DFT results

| Formula | Symmetry | System | Method | Work function φ [eV] | experiment |
|---|---|---|---|---|---|
| 2H-TaS2 | - | isolated sheet, 2 layers | DFT-LDA | 6.20 | TaS2 (P63/mmc): work function 5.6 eV |
| WAs (10-10) | #186 | 7.9 Å film | revPBE | 4.37 | - |
| TiRuO4 (1 1 0) | #109 | 9.3 Å film | r2SCAN meta-GGA | 6.55 | - |
| TaMo3Se8 | - | Bi substituting for Mo (site 2 of 3) in a sheet, 1 in 9 | r2SCAN meta-GGA | 5.39 | - |